Calculated properties

Crystal; Symmetry; Method; Result; experimental value
TlV4O8; Cm; r²SCAN+U; "Curie temperature 130 K; mean field temperature 221 K; Curie Weiss temperature 196 K; magnon bandwidth 172 meV; spin wave stiffness 113 meV Å²; exchange stiffness 1.5 pJ/m"; -
KCoCrF6; P-1; r²SCAN+U; "nearest neighbours (Cr–F) 1.90 Å; nearest neighbours (Co–F) 1.98 Å; nearest neighbours (K–F) 2.69 Å"; -
Zn2SnSe4; P-42m; r²SCAN+rVV10; "electron density of states mass 0.18 m_e; effective density of conduction states at 300 K 1.8e+18 per cm³; distance to the next conduction band 1.84 eV; hole mass 0.65 m_e; hole density of states mass 0.72 m_e; effective density of valence states at 300 K 1.5e+19 per cm³"; -
TaRhSi; Pnma; r2SCAN meta-GGA; volume 14.5 Å³/atom; volume 14.51 Å³/atom (diffraction)
Pd2RuTe2; Ibam; r2SCAN meta-GGA; "mean Bader basin volume (Pd) 18.1 Å³; mean Bader basin volume (Ru) 16.1 Å³; mean Bader basin volume (Te) 22.6 Å³"; -
Ba2MgAu6Si; R-3m; r2SCAN meta-GGA; "colour CIELAB (L*) 78; colour CIELAB (a*) 4; colour CIELAB (b*) -1; colour CIELAB (C*) 4"; -
TlSr2NdCu2O7; Pmm2; r2SCAN meta-GGA; sizes of spin moments without 4f moments (with spin-orbit coupling, Cu) 0.49 μB; -
Al3Cm3Si3O12N2; C2; HSE06 hybrid DFT; "computed least direct gap 5.24 eV; computed band gap with spin-orbit coupling 4.75 eV"; -
MnSb3(PO4)6; P1; r²SCAN+U; "sizes of spin moments (with spin-orbit coupling, Mn) 3.37 μB; net spin moment (with spin-orbit coupling) 4.00 μB per formula unit"; -
ScRhPtCu; Pmmm; r2SCAN meta-GGA; "mean Bader charge (Sc) 1.63 e; mean Bader charge (Rh) -0.64 e; mean Bader charge (Pt) -1.02 e; mean Bader charge (Cu) 0.03 e"; -
Ta2Be3Al; P63/mmc; r2SCAN meta-GGA; formation energy -0.32 eV/atom; -
RbPtO2; Cmcm; r2SCAN meta-GGA; "quadrupole coupling size (O) 2.83 MHz; highest NQR line (O) 0.837 MHz"; -
PrSCl; P21/c; r²SCAN+rVV10; "hole mass (along c) 0.42 m_e; hole mass (along b) 2.7 m_e"; -
RbNTeO3F4; P-1; r2SCAN meta-GGA; "electron density of states mass 8.9 m_e; effective density of conduction states at 300 K 6.7e+20 per cm³; distance to the next conduction band 0.01 eV; hole density of states mass 20 m_e; effective density of valence states at 300 K 2.3e+21 per cm³; distance to the next valence band 0.04 eV"; -
Y5NiBi2; Pnma; r²SCAN+rVV10; site moments (Ni) 0.13 μB; -
BiCoSe; P213; r2SCAN meta-GGA; "field gradient Vzz (Bi) 97.0 ×10²¹ V/m²; field gradient's asymmetry (Bi) 0.00; quadrupole coupling size (Bi) 990 MHz; highest NQR line (Bi) 165 MHz; field gradient Vzz (Co) -2.51 ×10²¹ V/m²; field gradient's asymmetry (Co) 0.00"; -
Na3Hg2; P42/mnm; r2SCAN meta-GGA; "interband ε2 (3 eV) 6.0; interband ε2 (5 eV) 2.5"; -
NaRa4B3N6; Im-3m; r2SCAN meta-GGA; "electrons per atom (filled shells, B 2p) 1.6; band centre from the valence band top (filled shells, B 2p) -3.03 eV; electrons per atom (filled shells, N 2p) 4.5; band centre from the valence band top (filled shells, N 2p) -2.32 eV"; -
Sr3SiAs4; Pnma; HSE06 hybrid DFT; "computed least direct gap 1.70 eV; computed band gap with spin-orbit coupling 1.69 eV"; -
Cu2CoF9; C2/m; r²SCAN+U shifted to the HSE06 gap; "refractive index at long wavelengths 1.95; electronic permittivity 3.80; refractive index at 589 nm 2.13; birefringence at long wavelengths 0.019; birefringence at 589 nm 0.032; Abbe number 6.3"; -
KBaCo2Br8; P-1; r²SCAN+U+rVV10; formation energy -1.23 eV/atom; -
LiFePO4; Pnma; r²SCAN+U; "field gradient Vzz (P) 2.50 ×10²¹ V/m²; field gradient's asymmetry (P) 0.83"; -
C2H8N4O6Zn; P-1; r²SCAN+rVV10; "mean Bader basin volume (Zn) 8.9 Å³; mean Bader basin volume (C) 5.8 Å³; mean Bader basin volume (O) 17.6 Å³; mean Bader basin volume (N) 12.4 Å³; mean Bader basin volume (H) 1.8 Å³"; -
Li2MgPdO4; P2/m; HSE06 hybrid DFT; "computed least direct gap 2.65 eV; computed band gap with spin-orbit coupling 2.54 eV"; -
SmIrGe2; Immm; r2SCAN meta-GGA; "elastic constant (C44) 72.3 GPa; elastic constant (C55) 44.2 GPa; elastic constant (C66) 66.6 GPa"; -
La2NiRh4Ge3; P-4m2; r2SCAN meta-GGA; formation energy -0.82 eV/atom; -
CsRbK2OCl2; I4mm; r²SCAN+rVV10 shifted to the HSE06 gap; "computed onset above band gap 0.35 eV; onset of direct absorption at 10 per μm 5.56 eV; direct absorption at 589 nm 0.00 per μm; efficiency of an ideal solar cell 0.5 μm thick by direct absorption 8.9 %"; -
YTa2Ga2; I4/mmm; r2SCAN meta-GGA; mean interband ε2 from 800 to 2500 nm 17; -
Ag3Zn2Ga; Cmcm; r2SCAN meta-GGA; "field gradient Vzz (Zn) -3.21 ×10²¹ V/m²; field gradient's asymmetry (Zn) 0.83; quadrupole coupling size (Zn) 9.47 MHz; highest NQR line (Zn) 2.58 MHz; field gradient Vzz (Ga) -1.60 ×10²¹ V/m²; field gradient's asymmetry (Ga) 0.70"; -
Ba2YbReO6; Fm-3m; r2SCAN meta-GGA; "reflectance (450 nm) 13 %; reflectance (550 nm) 10 %; reflectance (633 nm) 6 %; reflectance (650 nm) 6 %"; -
BaMgGa2Si; Imm2; r2SCAN meta-GGA; "permittivity at 633 nm (ε1) 7.2; permittivity at 633 nm (ε2) 22"; -
Al2S2ICl; Cm; r²SCAN+rVV10; volume 27.6 Å³/atom; -